First-principles data

Na2La3PS4 in R-3m | r²SCAN | calculated E_g: 1.49 eV
Cu2MnSn in Fm-3m | PBE | E_form: 0.11 eV/atom
La2MgZrO6 in P2_1/c | PBE | net magnetic moment μ: 0.00 Bohr magnetons per atom
ilmenite-type MgGeO3 in R-3 | r²SCAN | atomic volume: 9.7 Å³ per atom; vs lab value: volume = 9.67 Å³/atom (diffraction)
Gd3GaN in Pm-3m | r²SCAN | largest site-resolved magnetic moment: 7.00 Bohr magnetons | net magnetization: 2.30 T | Fermi-level spin polarization magnitude: 42 % | energy of the lowest non-ferromagnetic order relative to the ferromagnetic state: 12 meV per magnetic atom
CuMnVS4 in P-42c | r²SCAN | largest site-resolved magnetic moment: 4.02 Bohr magnetons | net magnetization: 0.00 T | energy of the lowest non-ferromagnetic order relative to the ferromagnetic state: -5.7 meV per magnetic atom
KNa2CuO2 in Pnnm | r²SCAN | atomic volume: 16.2 Å³ per atom
V3CN in Cmcm | r²SCAN | calculated E_g: 0.00 eV
CdIn2Cl4 in I4/mmm | r2SCAN+rVV10 | density ρ: 3.92 g/cm³ | energy relative to competing phases: 70 meV/atom | E_coh: 2.82 eV/atom
Ni3CoO4 in Pm-3m, transition: Néel | r2SCAN+U fit to orders | Weiss constant from a fit to ordered spin states: -343 K | spin-wave bandwidth (total-energy mapping method): 121 meV
NdSeCl in Pnma | PBE | atomic volume: 24.4 Å³ per atom
Cs2ThSe3 in Cmcm | r2SCAN+rVV10 | calculated min. direct gap: 2.50 eV
Zr3Si7C7N3 in P3m1 | PBE | atomic volume: 11.1 Å³ per atom
LaMnGa3 in I-4m2 | r²SCAN | energy relative to competing phases: 8 meV/atom | N(E_F): 0.36 per eV per atom
Ra2SnCl6 in P31m | r2SCAN+rVV10 | net magnetic moment μ: 0.00 Bohr magnetons per atom
Ni9Si2O15 in P1 | r2SCAN+U | density ρ: 5.31 g/cm³
Fe6Co7 in R-3m | PBE | largest site-resolved magnetic moment: 2.86 Bohr magnetons | net magnetization: 2.12 T | Fermi-level spin polarization magnitude: 74 % | energy of the lowest non-ferromagnetic order relative to the ferromagnetic state: 78 meV per magnetic atom
LaC9 in P-3m1 | r2SCAN+rVV10 | calculated E_g: 0.00 eV
Sr2C3ON4(CO3) in P1 | HSE06 | calculated min. direct gap: 3.78 eV
SrZnB4 in Cmmm | r2SCAN+rVV10 | net magnetic moment μ: 0.00 Bohr magnetons per atom
CuAlSnSe4 in P222 | HSEsol | calculated E_g: 0.91 eV; vs lab value: CuAlSnSe4 (tetragonal): band gap = 1.9 eV
Cs2NiBr6 in P6_3mc, non-spin-polarized | r2SCAN+rVV10 | E_form: -1.15 eV/atom
ScTaIr2 in P4_2/mmc | PBE | E_form: -0.71 eV/atom
RbTaAs2 in R-3m | r²SCAN | incompressibility: 54 GPa
LiLaAl3 in I4mm | r²SCAN | density ρ: 3.61 g/cm³ | E_coh: 3.61 eV/atom | N(E_F): 0.26 per eV per atom
Sr2IrTaO6 in I4/m | r²SCAN | net magnetic moment μ: 0.00 Bohr magnetons per atom
K3Mg2F7 in I4/mmm | PBE0 | calculated E_g: 9.64 eV
CrVO4-III | PBE | atomic volume: 11.8 Å³ per atom; vs lab value: volume = 11.38 Å³/atom (diffraction)
BaMn3O4 in Pmn2_1 | PBE+U | E_form: -2.21 eV/atom
Hg2CdTe3 in R3m | r2SCAN+rVV10 | incompressibility: 43 GPa
Tl2PbO2 in Pnma | r2SCAN+rVV10 | density ρ: 9.73 g/cm³ | energy relative to competing phases: 113 meV/atom | E_coh: 3.51 eV/atom
Ba3P14 in C2 | r2SCAN+rVV10 | E_form: -0.54 eV/atom